Compound, Symmetry, Case, Method, Remark, Result, observed
Tl6SeI4, P4/mnc, -, OFR2, -, E_f -0.61 eV per atom, "formation enthalpy = -609.7 kJ/mol (298 K, EMF)"
europium indium phosphide Eu3In2P4, Pnnm, -, DFT (PBE), -, spin contribution to the Eu magnetic moment 6.73 μ_B, -
Zr5Pb3 intermetallic, P6_3/mcm, -, rVV10, -, E_f -0.18 eV per atom, "formation enthalpy = -404 kJ/mol (give or take 0.032, by direct synthesis calorimetry)"
MnP-type PdGe, Pnma, -, r2SCAN+rVV10, -, cohesive energy E_coh 4.69 eV per atom, -
Cs3Bi2Br9 perovskite, -, -, "r2SCAN+rVV10, corrected for spin-orbit coupling", -, E_f -1.37 eV per atom, -
Cs2AgBiCl6 double perovskite, Fm-3m, -, DFT (PBEsol), -, E_f -1.40 eV per atom, -
rock-salt InTe, -, -, hybrid DFT (HSE06), -, TO phonon frequency at Γ 79.3 1/cm, -
Ti2GaN, P63/mmc, -, revPBE, -, K0 151 GPa, bulk modulus = 189 GPa (anvil cell compression)
hübnerite (MnWO4), -, -, vdW-DF-cx, in its own antiferromagnetic order, total magnetic moment per atom 0.00 μB/atom, -
lanthanum telluride LaTe3, Cmcm, -, revTPSS, -, E_f -1.15 eV per atom, -
marcasite-type RuSb2, -, -, revPBE, -, cell parameter a 6.047 angstrom; b lattice parameter 6.777 angstrom; c lattice constant 3.242 angstrom, "a = 5.951, b = 6.674, c = 3.179 Å (X-ray diffraction, on the paper's own axes)"
m-ZrO2, -, -, "r2SCAN+rVV10, Reuss's bound, as under hydrostatic pressure", -, K0 148 GPa, "bulk modulus = 210 GPa (ZrO2 type, 7-coordinated)"
CsSnI3, Pnma, -, DFT (r2SCAN), it relaxed far from the starting structure, cohesive energy E_coh 2.61 eV per atom, -
delafossite CuGaO2, -, -, r2SCAN0, -, cell parameter a 2.951 angstrom; c lattice constant 17.053 angstrom, "a = 2.977, c = 17.171 Å (delafossite)"
SrHI3O9, P2_1/c, -, HSE06+D3, -, cell parameter a 7.000 angstrom; b lattice parameter 15.816 angstrom; c lattice constant 7.294 angstrom; unit cell parameter beta 93.51 °, -
Ba5(BO3)3F, Pnma, using the r²SCAN-relaxed structure, LC-ωPBE, -, computed minimum direct band gap 11.11 eV, "optical gap = 5.3 eV (orthorhombic, Sr5(BO3)3F type, single crystal, 300 K, optical absorption)"
barium manganese phosphide BaMn2P2, I4/mmm, -, RPBE, in its own antiferromagnetic order, total magnetic moment per atom 0.00 μB/atom, -
magnesite (MgCO3), -, using the r²SCAN-relaxed structure, AFQMC, -, cohesive energy E_coh 5.71 eV per atom, cohesive energy = 2725 kJ/mol (standard enthalpy of atomisation)
rutile-type CoF2, -, -, BEEF-vdW, -, aggregate shear modulus 31.3 GPa; polycrystalline Young's modulus E 84.4 GPa; isotropic Poisson's ratio 0.348; stiffness matrix element C11 107 GPa; stiffness matrix element C12 86.9 GPa; stiffness matrix element C13 72.4 GPa, "shear modulus = 37.71 GPa (rutile, 298 K, Hill average from single-crystal elastic constants, ultrasonic pulse), Poisson's ratio = 0.347 (rutile, 298 K, Hill average from single-crystal elastic constants, ultrasonic pulse)"
Bi7O5F11, C2, using the r²SCAN-relaxed structure, r2SCAN0, it relaxed far from the starting structure, computed minimum direct band gap 6.37 eV, band gap = 4.05 eV (UV-vis diffuse reflectance)
wurtzite AlN, -, -, vdW-DF-cx, -, K0 199 GPa, bulk modulus = 202 GPa (wurtzite)
antiperovskite Fe4N, -, -, DFT-LDA, -, atomic volume 9.5 Å³/atom, Fe4N (P-43m): volume = 10.89 Å³/atom (diffraction)
fluorite-type LuH2, Fm-3m, -, AM05, -, E_f -0.67 eV per atom, formation enthalpy = -49.5 kcal/mol (from dissociation pressures)
chrysoberyl (BeAl2O4), -, -, r2SCANh, -, static dielectric constant 8.6, static permittivity = 8.93 (chrysoberyl)
vanadium germanide V5Ge3, I4/mcm, -, HSE06+D3, -, atomic volume 13.3 Å³/atom, V5Ge3 (P63/mcm): volume = 14.23 Å³/atom (diffraction)
Ag7AsS6, P213, on the r2SCAN structure, r2SCAN0, -, computed bandgap 2.35 eV, -
RbBO2, R-3c, -, vdW-DF3-opt2, -, E_f -2.41 eV per atom, formation enthalpy = -2.516 eV/atom (298 K)
cubic Li2S, -, -, PBE0, -, computed bandgap 5.02 eV, -
CdCl2-type CoCl2, R-3m, -, LAK, -, atomic volume 21.7 Å³/atom, volume = 21.09 Å³/atom (diffraction)
AgVO2(IO3)2, Pccn, -, r2SCAN+rVV10, -, E_f -0.97 eV per atom, -
Al2W3O12, Pbcn, -, DFT (PBEsol), -, K0 54 GPa, -
PbCrO4, P21/c, -, SCAN, -, cell parameter a 6.793 angstrom; b lattice parameter 7.415 angstrom; c lattice constant 8.737 angstrom; unit cell parameter beta 127.37 °, "b = 7.41, c = 6.779 Å (monazite-type monoclinic, 300 K, P21/n setting, powder XRD, on the paper's own axes)"